DFT results

TM predicts that SnGe$_2$S$_3$ in P2$_1$/m, no. 11 has a theoretical electronic band gap of 0.00 eV. HSE06 hybrid DFT gives Mn$_3$Cu$_4$Ge$_2$ in P-62m, no. 189 a theoretical electronic band gap of 0.00 eV. BLYP predicts that BaTa2O6 in P-31m has a theoretical electronic band gap of 4.26 eV. As measured, BaTa2O6 (orthorhombic) has a band gap of 4.1 eV. DFT (PBEsol) predicts that a (100) thin film of Pr$_2$Pt$_2$In (~8 Å thick) has a theoretical electronic band gap of 0.00 eV. DD-PBE0 predicts that β-TeO$_3$ has a theoretical electronic band gap of 3.20 eV. In experiments on it, the band gap is 3.25 eV (VF3-type rhombohedral (phase I, beta-TeO3), powder). DFT-LDA predicts that a two-dimensional crystal of CdI$_2$ in P-3m1, no. 164 (2-layer slab) has a theoretical electronic band gap of 2.30 eV. In experiments on bulk CdI2 (phase not stated), the band gap is 3.5 eV. DFT-LDA gives the Sc$_6$ZnBi$_2$ (10-10) surface in P-62m, no. 189 (film 6.7 angstroms in thickness) a theoretical electronic band gap of 0.00 eV. HSE06 hybrid DFT predicts that the Pb$_2$FeTaO$_6$ (100) surface in I4/m, no. 87 (film 11.2 angstroms in thickness) (remark: not the ground state; doubtful: the cells may differ in a second way, such as a distortion that only some of them made, so their differences needn't come from the stated change) has a theoretical electronic band gap of 2.82 eV. HSE06 hybrid DFT gives La5Pb2O12 in C2/m a theoretical electronic band gap of 0.00 eV. PBEsol+DMFT predicts that the SrNiGe$_2$ (001) surface in Cmcm, no. 63 (film 4.2 angstroms in thickness) has a theoretical electronic band gap of 0.00 eV. HSE06 hybrid DFT gives the (11-20) surface of CaAuAs in P-6m2 (15.2 Å film) a theoretical electronic band gap of 0.00 eV. HSE06 hybrid DFT gives Fe4Ge in I4/m a theoretical electronic band gap of 0.00 eV. HSEsol predicts that the (010) surface of BaCaZn in C2/m (6.7 Å film) has a theoretical electronic band gap of 0.00 eV. HSE03 gives the Rh$_2$ZnIn$_5$ (001) surface in P4$_2$/m, no. 84 (film 7.1 angstroms in thickness) a theoretical electronic band gap of 0.00 eV. HSE12s gives YC in C2/m a theoretical electronic band gap of 0.00 eV. TASK predicts that NaO in Immm, no. 71 has a theoretical electronic band gap of 4.05 eV.